Calculated properties

Formula  Symmetry  Case  measured  Functional  Remark  Result
Ba2Al2P2O  I4/mmm  -  -  BLYP  -  V/N 25.3 A^3/atom
hcp magnesium  P6$_3$/mmc  +1% biaxial strain in the (0001) plane  unstrained Mg (P63/mmc): band gap = 0 eV (a metal, no gap)  DFT (r2SCAN)  -  calculated band-gap energy 0.00 eV
Al$_2$Li$_3$PdZr$_2$  P3m1  -  -  SOGGA  -  ΔH$_f$ -0.12 eV/atom
Ag$_8$Co  I4/mmm  -  -  DFT (r2SCAN)  not the ground state  V/N 16.8 A^3/atom
LuPdAl  Pnma  -  -  PET-OMat-S (machine-learned potential)  -  ΔH$_f$ -0.90 eV/atom
Zn2HgTe3  P1  -2.4% uniaxial strain along [001]  -  hybrid DFT (HSE06)  -  V/N 27.7 A^3/atom
InNiY  C2/m  -  -  PET-OMat-S (machine-learned potential)  -  K$_0$ 75 GPa
CaF$_5$Ga  Immm  -  -  DFT (r2SCAN)  -  V/N 14.4 A^3/atom
C$_{10}$H$_{16}$N$_2$O$_3$Te$_4$  C2/c  -  -  DD-r2SCANH  -  calculated minimum direct band gap 3.474 eV
Ag$_2$GeS$_3$SeSr  P2$_1$  -  -  hybrid DFT (HSE06)  -  calculated band-gap energy 1.34 eV
InAl2  I4/mmm  -  -  MACE-MPA-0 (machine-learned potential)  -  lowest zone-center optical phonon frequency (negative if imaginary) 41.00 cm^-1
potassium hexachlororuthenate(IV)  P$\bar{3}$m1  -  -  HSE12s  -  maximum site-projected spin moment 1.697 μ_B
NiAg2CuO4  P2/m  +0.5% biaxial strain in the (001) plane  -  CHGNet 0.3.0 (machine-learned potential)  -  strain energy E$_s$ 0.304 meV/atom; mean in-plane normal stress in the tension-positive convention 0.824 GPa
Ga7P2As3Sb2  R3m  -  -  DFT (r2SCAN)  -  density 5.098 g/cm³; mean nearest-neighbor separation 2.442 Å; lattice constant a 4.059 Å; unit-cell parameter c 69.74 Å; mean Ga-site bond distance (CN = 4) 2.489 Å
Ge$_4$NiPd$_3$  Pm  -  -  MACE-MPA-0 (machine-learned potential)  -  polycrystalline shear modulus in the Voigt-Reuss-Hill approximation 41.12 GPa; VRH Young's modulus 110.2 GPa; ν$_{VRH}$ 0.340; v$_L$ (polycrystal) 4.395 km s⁻¹; transverse sound velocity v$_t$ of the polycrystalline aggregate 2.164 km s⁻¹; Debye temperature from elastic wave velocities 288.3 K
BaLa$_5$O$_8$  I$\bar{4}$  -  -  DFT (r2SCAN)  -  density 7.170 g/cm³; mean nearest-neighbor separation 2.457 Å; lattice constant a 7.738 Å; unit-cell parameter c 7.425 Å; mean O-site bond distance (CN = 9) 2.754 Å